Calculated properties

- CoPtSi4 [P4/mmm], on the lattice of CoNiSi4: DFT (PBE) density of states within about 0.2 eV of the Fermi level 0.180 states/eV per atom
- CaMgS2 [R-3m, rhombohedral], in the unit cell of SrMgS2: HSE06@PBE computed band gap 4.1 eV
- In3GaN3As [P3m1]: DFT (PBEsol) (remark: doubtful: the cell is unstable against strain in DFT) elastic constant C11 104.8 GPa, elastic constant C12 124.3 GPa, elastic constant C13 80.48 GPa, elastic constant C33 157.8 GPa, elastic constant C44 20.09 GPa
- Lu2AgTl [Fm-3m]: r2SCAN meta-GGA density of states within about 0.2 eV of the Fermi level 0.505 states/eV per atom, mean Fermi velocity 4.084 10⁵ m/s
- TiO2-II [Pbcn], -1.5% uniaxial strain along [001]: GW (G₀W₀@PBE) computed band gap 4.2 eV [measured: TiO2 (Pbcn): band gap 3.18 eV (powder, nanostructure, valence-loss EELS and UV-VIS diffuse reflectance)]
- MoN [P63/mmc, hexagonal]: PET-OMAD-S (machine-learned potential) lowest optical phonon at the zone centre (negative if imaginary) 117.8 cm⁻¹
- Mn3Co6Ga2Sn [P-3m1]: RPBE density of states within about 0.4 eV of the Fermi level 0.521 states/eV per atom, largest spin moment on one atom 2.831 μB
- Rb2CsScF6 [I4/m, tetragonal]: r2SCAN meta-GGA volume 20 Å³ per atom
- CaCu2P2 [I4/mmm, tetragonal]: PBE+D3(BJ) formation energy -0.6 eV per atom
- Mn3Co3Ge2 [Amm2]: vdW-DF-cx (remark: doubtful: it includes the strain energy of another functional's geometry) formation energy -0.1 eV per atom
- Ca3SbN [Pm-3m], +2% uniaxial strain along [110]: HSE06@PBE computed smallest direct gap 1.300 eV
- FeCoAl2 [Pmc21, orthorhombic]: DFT (PBE) formation energy -0.3 eV per atom
- rutile-type SiO2, strained +3.6% in shear between [001] and [100]: GW (G₀W₀@PBE) computed band gap 7.5 eV [measured: unstrained SiO2 (P42/mnm): optical gap 8.75 eV (single crystal, 290 K, optical absorption threshold)]
- RuCo4Si10 [C2/m, monoclinic], 2 GPa: WC density of states within about 0.4 eV of the Fermi level 0.318 states/eV per atom
- RhSi [P21/c, monoclinic]: TPSS (remark: doubtful: the average over energy may be far from the value at the Fermi level itself, and can even change the other way) density of states within about 0.2 eV of the Fermi level 0.095 states/eV per atom
- Zr2Ta3N5 [R-3m, rhombohedral], 20 GPa: MACE-MPA-0 (machine-learned potential) volume 11 Å³ per atom
- Cd3HgSe2Te2 [Pmm2, orthorhombic]: SCAN hole mass (harmonic mean over directions) 0.105 m_e
- FeTaO4 [P21/c, monoclinic], +2.4% strain applied along the [100] axis: DFT (PBE) volume 11 Å³ per atom
- NiO8F2, sheet: DFT (PBE) ionization potential 7.1 eV
- Ca2Cr2O5 [Pbam, orthorhombic]: HSE06 hybrid DFT (remark: not the ground state) computed band gap 1.7 eV
- HfZrTa2O8 [Pm, monoclinic], -1.5% strain applied along the [100] axis: r2SCAN meta-GGA computed band gap 0.0 eV
- CoPdF4 [Cmmm, orthorhombic], (001) biaxial strain, ε = +1.5%: DFT (PBE) volume 13 Å³ per atom
- CrSi2 [Fm-3m, cubic]: HSEsol net magnetic moment 1.1 μB per atom
- bixbyite Ga2O3, 20 GPa: DFT (PBE) computed smallest direct gap 3.072 eV [measured: Ga2O3 (β, C2/m) at ambient pressure: smallest direct gap 4.9 eV (ARPES)]